{"compound": "tetragonal Cs4Cd4P2BiSb", "space_group": "P4mm, tetragonal", "system": "1 + 1 superlattice", "method": "DFT-PBEsol", "calculated band gap [eV]": 0.0}
{"compound": "hexagonal CrMoP2", "space_group": "P-6m2, hexagonal", "system": "2 + 2 superlattice", "method": "PBEsol+DMFT", "calculated band gap [eV]": 0.0}
{"compound": "monoclinic CoNiAlSi2", "space_group": "P2/m, monoclinic", "system": "1 + 1 superlattice", "method": "AM05", "calculated band gap [eV]": 0.0}
{"compound": "trigonal GeIBr", "space_group": "P-3m1, trigonal", "system": "4 + 4 superlattice", "method": "DFT-HSE06", "calculated band gap [eV]": 2.2}
{"compound": "triclinic Cu2InAlS2Se2", "space_group": "P1, triclinic", "method": "vdW-DF3-opt1", "calculated band gap [eV]": 0.5}
{"compound": "rhombohedral SrCeN2", "space_group": "R-3m, rhombohedral", "method": "DFT-HSE06", "calculated band gap [eV]": 2.1}
{"compound": "trigonal KNaCu2Se2", "space_group": "P-3m1, trigonal", "method": "DFT-PBEsol", "remark": "doubtful: the gap is so narrow that the bands may be crossed or inverted", "calculated band gap [eV]": 0.1}
{"compound": "monoclinic AlGa", "space_group": "C2/m, monoclinic", "system": "4 + 4 superlattice", "method": "r²SCAN+D3(BJ)", "calculated band gap [eV]": 0.0}
{"compound": "hexagonal CdTe", "method": "HSE12", "calculated band gap [eV]": 1.9, "measured": "CdTe (P63mc): band gap = 1.47 eV (film, UV-Vis absorption)"}
{"compound": "chalcopyrite CuInS2", "space_group": "I-42d", "method": "DFT-HSE06", "calculated band gap [eV]": 1.2, "measured": "band gap = 1.55 eV (chalcopyrite, single crystal, optical absorption)"}
{"compound": "W2CoIr", "space_group": "Pmma", "system": "1 + 1 superlattice", "method": "DFT (LDA)", "calculated band gap [eV]": 0.0}
{"compound": "monoclinic In2NbVO8", "space_group": "C2/m, monoclinic", "system": "2 + 2 superlattice", "method": "DFT-HSE06", "calculated band gap [eV]": 4.6}
{"compound": "hexagonal ZrPd2Ga", "space_group": "P6_3/mmc, hexagonal", "method": "DFT-HSE06", "calculated band gap [eV]": 0.0}
{"compound": "UCo2Ni2Sn", "space_group": "Imm2", "system": "1 + 1 superlattice", "method": "DFT-HSE06", "calculated band gap [eV]": 0.0}
{"compound": "monoclinic CaBiSbO4", "space_group": "Cm, monoclinic", "system": "1 + 1 superlattice", "method": "DFT-HSE06", "calculated band gap [eV]": 2.9}
{"compound": "monoclinic YLuNb2O8", "space_group": "C2, monoclinic", "system": "1 + 1 superlattice", "method": "SCAN", "calculated band gap [eV]": 4.2}
{"compound": "tetragonal Y3ZrIr2Rh2", "space_group": "P4mm, tetragonal", "system": "2 + 2 superlattice", "method": "MS2", "calculated band gap [eV]": 0.0}
{"compound": "C15 LaOs2", "method": "DFT-PBEsol", "calculated band gap [eV]": 0.0, "measured": "band gap = 0 eV (C15, a metal, no gap)"}
{"compound": "GaTeSiAs", "system": "sheet, two layers, turned 180°, Te over As", "method": "BEEF-vdW", "calculated band gap [eV]": 0.8}
{"compound": "orthorhombic SrTiO3", "space_group": "Amm2, orthorhombic", "method": "WC", "calculated band gap [eV]": 1.9, "measured": "SrTiO3 (perovskite, Pm-3m): band gap = 3.25 eV (indirect)"}
{"compound": "orthorhombic MgCd2Al", "space_group": "Cmcm, orthorhombic", "method": "DFT-r2SCAN", "calculated band gap [eV]": 0.0}
{"compound": "orthorhombic Y2CrFeIn", "space_group": "Pmma, orthorhombic", "system": "2 + 2 superlattice", "method": "DFT-PBEsol", "calculated band gap [eV]": 0.0}
{"compound": "monoclinic Ta2SnMoS6Se2", "space_group": "Pm, monoclinic", "system": "1 + 1 superlattice", "method": "PBEsol+DMFT", "calculated band gap [eV]": 0.0}
{"compound": "tetragonal V2Pd", "space_group": "P4/nmm, tetragonal", "method": "DFT (LDA)", "calculated band gap [eV]": 0.0}